Computed values

The (010) surface of Bi2Sb2Se3Te3 (space group Cm) (6.3 Å film) was studied in PBE, where its electron affinity equals 4.6 eV. Within PBEsol, the (11-20) surface of In3Al2P2As3 (space group R3m) (8.3 Å thick film) is found to have an electron affinity of 4.1 eV. The (11-20) surface of Cd2ZnTe3 (space group P3m1) (9.0 Å film) was studied in PBEsol, where its electron affinity equals 3.7 eV. Within PBE, the (110) surface of tetragonal AgGaS2 (4.1 Å thick film) is found to have an electron affinity of 3.9 eV. The (001) surface of gamma-LiAlO2 (6.3 Å thick film) was studied in LAK, where its electron affinity equals 2.3 eV. As measured, the (110) surface of GaP (F-43m) has an electron affinity of 3.74 eV ((110) face, photoemission ionisation energy less the band gap). Within PBEsol, the (110) surface of GaP (3.8 Å thick film) is found to have an electron affinity of 3.8 eV. Within PBE, a (11-20) film of SrAl2Si2 (about 8 Å thick (on the ordered crystal's own axes)) is found to have an electron affinity of 3.2 eV. Within SCAN, the (110) surface of PbSnTe2 (space group P4/mmm) (9.6 Å thick film) is found to have an electron affinity of 3.8 eV. The (110) surface of ScAlN2 (space group P4/mmm) (4.3 Å thick film) was studied in r²SCAN, where its electron affinity equals 2.1 eV. The (100) surface of MgZnTe2 (space group Pmn21) (8.9 Å film) was studied in PBE, where its electron affinity equals 3.3 eV. A two-dimensional structure of In2ClBr (space group Amm2) (2 layers thick) was studied in vdW-DF-cx (remark: doubtful), where its electron affinity equals 2.9 eV. The (11-20) surface of Al3PAs2 (space group P3m1) (5.9 Å thick film) was studied in PBEsol, where its electron affinity equals 5.2 eV. Within LDA, a sheet of TiS2 (space group P63/mmc) (2 layers) is found to have an electron affinity of 6.4 eV. Within LAK, a film, in (11-20) orientation, of AlSb (with a thickness of about 11 Å) is found to have an electron affinity of 3.7 eV. Within PBE+D3, the (10-10) surface of MgZn5O6 (space group P31m) (14.6 Å thick film) is found to have an electron affinity of 4.9 eV. As measured, SnSe2 (P-3m1) has an electron affinity of 5.18 eV (n-type). A sheet of 1T-SnSe2 (space group P-3m1) (2 layers) was studied in HSE03, where its electron affinity equals 5.2 eV.